DFT results

Compound, Space group, Case, Method, Remark, Highest-frequency Γ mode without LO–TO splitting [cm^-1], expt.
β-nickel monoaluminide, -, -, optB88-vdW, without LO-TO splitting, 260, -
BaSrTi₂O₆ (BST50), P4mm, "+2.4% uniaxial strain along [100], other dimensions held", r2SCAN+D3(BJ), without LO-TO splitting, 776, -
scheelite-type NaO₄I, -, -, MACE-MPA-0 (machine-learned potential), without LO-TO splitting, 792, "highest zone-centre phonon 847.3 cm⁻¹ (powder, 293 K, Raman)"
TiO₂ (titanium dioxide), P3₂21, on the lattice of GeO2, PBEsol, without LO-TO splitting, 890, "unstrained TiO2 (rutile, P42/mnm): highest zone-centre phonon 826 cm⁻¹ (B2g, highest Raman-active mode)"
ZrNi₆Si₆, P6/mmm, -, GFN1-xTB (tight binding), without LO-TO splitting, 454, -
SnGeSeTe, R3m, -, rVV10, without LO-TO splitting, 163, -
GaBP₂, R3m, -1% uniaxial strain along [0001], MACE-MPA-0 (machine-learned potential), without LO-TO splitting, 559, -
AuAlTeSe, Pmm2, -, PBE+D3(BJ), without LO-TO splitting, 283, -
tetragonal copper(I) iodide, -, +2% uniaxial strain along [110], LDA, without LO-TO splitting, 181, "unstrained CuI (F-43m): highest zone-centre phonon 126 cm⁻¹ (300 K, inelastic neutron scattering)"
Ge₂SnTiO₆, P4mm, -, MACE-MPA-0 (machine-learned potential), without LO-TO splitting, 865, -
InSbSTe2, R3m, -, PBE+D3(BJ), without LO-TO splitting, 195, -
alpha-quartz SiO2, P3121, at 20 GPa, PET-MAD-S 1.6 (machine-learned potential), without LO-TO splitting, 1157, "SiO2 (P3221) at ambient pressure: highest zone-centre phonon 1157 cm⁻¹ (1.5 K, infrared reflectivity fit)"
LiTaNCl, P6̄m2, -, PET-OMat-S (machine-learned potential), without LO-TO splitting, 573, -
Ba₂PbWO₆, I4/m, -, SevenNet-0 (machine-learned potential), without LO-TO splitting, 757, -
BaPd₂CS, P4mm, -, PET-MAD-S 1.6 (machine-learned potential), without LO-TO splitting, 409, -
LuScO₃ (lutetium scandate), P3m1, -, SevenNet-0 (machine-learned potential), without LO-TO splitting, 550, -
Ti₂NBr, P6̄m2, +1% biaxial strain in the (0001) plane, PBE, without LO-TO splitting, 378, -
alpha-titanium, P6₃/mmc, -0.5% biaxial strain in the (0001) plane, GFN1-xTB (tight binding), without LO-TO splitting, 303, -
Cs₂CuInI₆, Fm3̄m, at 2 GPa, r2SCAN, without LO-TO splitting, 141, -
CdI2-type cobalt dioxide, -, -, vdW-DF-cx, without LO-TO splitting, 567, -
TiZr₂O₆, Immm, at 6 GPa, PBE, without LO-TO splitting, 660, -
1T-titanium disulfide, P3̄m1, -1% biaxial strain in the (0001) plane, GFN1-xTB (tight binding), doubtful: it relaxed to a cell whose proportions differ from the given one's by over 8%; without LO-TO splitting, 316, -
Ti₃PtPd₂Ge₃, Amm2, -, MACE-MPA-0 (machine-learned potential), without LO-TO splitting, 241, -
ordered HgS₀.₈Se₀.₂, I4̄m2, -, Stillinger-Weber (force field), without LO-TO splitting, 346, -
ordered Si₀.₅Ge₀.₅, P3̄m1, +1.5% biaxial strain in the (0001) plane, PBE, without LO-TO splitting, 449, "Si0.5Ge0.5 (diamond-type random alloy, Fd-3m): highest zone-centre phonon 490 cm⁻¹ (film, 300 K, Raman scattering)"
NaAgB₂C₂, P3̄m1, -, PET-OMat-S (machine-learned potential), without LO-TO splitting, 1015, -
InBN2, P3m1, -, PET-OMAD-S (machine-learned potential), without LO-TO splitting, 1128, -
GeC (germanium carbide), P6₃/mmc, -, MACE-MPA-0+D3(BJ) (machine-learned potential), without LO-TO splitting, 737, -
Pb₂ZrTiO₆ (PZT 50/50), I4mm, -, PBEsol, without LO-TO splitting, 801, -
PrN, Fm-3m, "+1% biaxial strain in the (001) plane, other dimensions held", SevenNet-0 (machine-learned potential), without LO-TO splitting, 173, -
Ga₂BP₃, Imm2, -3% biaxial strain in the (001) plane, PBEsol, without LO-TO splitting, 722, -
ScAlO₃ (scandium aluminate), P4/mbm, -, PBE, without LO-TO splitting, 851, -